Hf$_{2}$TiO$_{6}$ (P4$_{2}$/mnm) by r²SCAN → calculated band gap 3.07 eV
Be$_{2}$SiO$_{4}$ (I$\bar{4}$2d) by DD-r2SCANH → calculated band gap 10.23 eV; vs expt.: Be2SiO4 (R-3): band gap = 8.5 eV (single crystal, 300 K, estimate from VUV reflection and luminescence excitation spectra)
NiTi7O16 (P-1) by HSE06 → calculated band gap 2.28 eV
Ba$_{2}$SrH$_{4}$(CN$_{2}$) (P4/mbm) by HSE06 → calculated band gap 3.11 eV
wolframite-type ZnMoO$_{4}$ by HSE06 → calculated band gap 3.54 eV; vs expt.: band gap = 3.22 eV (wolframite)
Ca$_{3}$MgO$_{4}$ (I$\bar{4}$3m) by HSE06 → calculated band gap 5.64 eV
InSeBr (R3m) by G0W0 with spin-orbit coupling → calculated band gap 2.65 eV
Sr6TiSi5O18 (C2) by HSE06 → calculated band gap 6.13 eV
Zn2InGaAl2Sn2N8 (Pc) by r2SCAN+rVV10 → calculated band gap 1.30 eV
ZnBeSi2N4 (Pna21) by r²SCAN → calculated band gap 5.03 eV
Na$_{3}$Ir$_{4}$O$_{12}$ (P1) by r²SCAN → calculated band gap 0.15 eV
Na$_{3}$SrBi$_{4}$OSe$_{7}$ (P1) by r2SCAN+rVV10 → calculated band gap 0.00 eV
Cu2GaAlTe4 (I-4) by HSE06 → calculated band gap 1.58 eV; vs expt.: Cu2GaAlTe4 (alloy, I-42d): band gap = 1.42 eV (nanostructure)
zinc-blende RuC by HSE06 → calculated band gap 1.28 eV
Ni25Bi15S16 (Pm) by r2SCAN+rVV10 → calculated band gap 0.00 eV
Ca$_{3}$V$_{12}$O$_{29}$(BO$_{3}$) (P1) by HSE06 → calculated band gap 2.51 eV